DFT results

Task: estimate the DFT-PBEsol result for RbLiCrO4 (P63, No. 173).
Answer: calculated widest gap in the density of states around EF 2.949 eV and calculated ε(lowest unoccupied) − ε(highest occupied) 2.949 eV

Task: estimate the HISS result for Br substituting for Se (next to 1 Cu and 2 Sc) in BaScCuSe3 (P21/m) (1 in 12).
Answer: calculated widest gap in the density of states around EF 1.253 eV and calculated ε(lowest unoccupied) − ε(highest occupied) 0.000 eV

Task: estimate the DFT-PBEsol result for D019 Fe3Ga.
Answer: volume 11.5 A^3/atom
Experiment gives Fe3Ga (Pm-3m) a volume of 12.67 Å³/atom (diffraction).

Q: What does BEEF-vdW give for a LaScPt2Ge2(11-20) slab (P-3m1, No. 164) (8.7 Å film)?
A: The near-Fermi-level density of states (DOS, window half-width ≈ 0.2 eV) is 0.582 states/eV per atom.

Q: What does LDA+U give for a TiSiO4(001) slab (P21/c, No. 14) (9.5 Å film)?
A: The E_vac − E_VBM is 6.58 eV.

Q: What does PET-OMat-S (machine-learned potential) give for BaSrRh6Zn4 (P6/mmm, No. 191)?
A: The Debye characteristic temperature from elastic data is 299.1 K.

Task: estimate the r2SCAN+rVV10 result for a LiFeO3(100) slab (Pnna, No. 52) (4.8 Å film) (remark: not the ground state).
Answer: calculated band gap 0.67 eV

Task: estimate the DFT-r2SCAN result for a PuCl3(0001) slab (P63/m, No. 176) (6.2 Å film) (remark: doubtful: the cell isn't fully relaxed).
Answer: specific surface energy 0.43 J m-2